As measured, unstrained Cu2CoSnSe4 (I-42m) has a volume of 22.72 Å³/atom (diffraction).
Task: estimate the MACE-MPA-0 (machine-learned potential) result for Cu2CoSnSe4 in Fmm2 (-1.5% uniaxial strain along [001]).
Answer: atomic volume 22.9 Å3/atom

Q: What does WC give for Au3CuIn2 in P-6m2 (P = 12 GPa)?
A: The DOS within ~0.2 eV of EF is 0.186 states/eV per atom.

Task: estimate the DFT-PBEsol result for BiInS3 in R3c.
Answer: cell parameter a 6.891 angstrom, unit-cell parameter c 17.84 angstrom, theoretical density 5.703 g/cm³ and average nearest-neighbor distance 2.598 angstrom

Q: What does DFT-PBEsol give for Co2Pd2SiGe in P3m1?
A: The theoretical density is 9.397 g/cm³, the average nearest-neighbor distance is 2.383 angstrom, the cell parameter a is 4.000 angstrom, the unit-cell parameter c is 5.500 angstrom and the average distance from the Pd site to its first coordination shell is 2.704 angstrom.

Task: estimate the HSE06@PBE result for stannite-type Ag2ZnSnS4 ((100) in-plane biaxial strain of +2.4%, no out-of-plane cell relaxation).
Answer: computed lowest direct band-gap energy E_dir 1.137 eV

Q: What does SevenNet-0 (machine-learned potential) give for WMoO6 in Pmm2 (biaxially strained by -3% in the (001) plane)?
A: The E_strain is 33.17 meV atom⁻¹ and the average in-plane normal stress (+ tensile, − compressive) is -11.05 GPa.

Q: What does EAM (force field) give for Co6PtNi in P-6m2 (uniaxial [11-20] strain of +1%)?
A: The E_strain is 0.516 meV atom⁻¹ and the uniaxial stress σ (positive in tension) is 1.459 GPa.

Q: What does DFT-PBE give for ScGaN2 in C2/m (biaxially strained by +2% in the (001) plane)?
A: The computed lowest direct band-gap energy E_dir is 1.312 eV.

Task: estimate the revPBE result for Na2ZnSiO4 in Pc.
Answer: computed lowest direct band-gap energy E_dir 3.796 eV

Q: What does PET-OMAD-S+D3(BJ) (machine-learned potential) give for CdHg2Zn2Te5 in Imm2 (uniaxial [100] strain of +1.5%) (remark: without LO-TO splitting)?
A: The maximum zone-center phonon frequency (no LO-TO splitting) is 189 1/cm.

Task: estimate the DFT (LDA) result for Ga2BP3 in Cc.
Answer: directional harmonic mean hole mass ⟨1/mh*⟩⁻¹ 0.278 m_0, isotropic shear modulus μ (Hill approximation) 76.69 GPa, Hill Young's modulus EH 187.0 GPa, Poisson's ratio (Hill) 0.219 and empirically predicted hardness HV 11.58 GPa

Q: What does rSCAN give for AlBAs2 in Pmm2?
A: The directional harmonic mean hole mass ⟨1/mh*⟩⁻¹ is 0.487 m_0.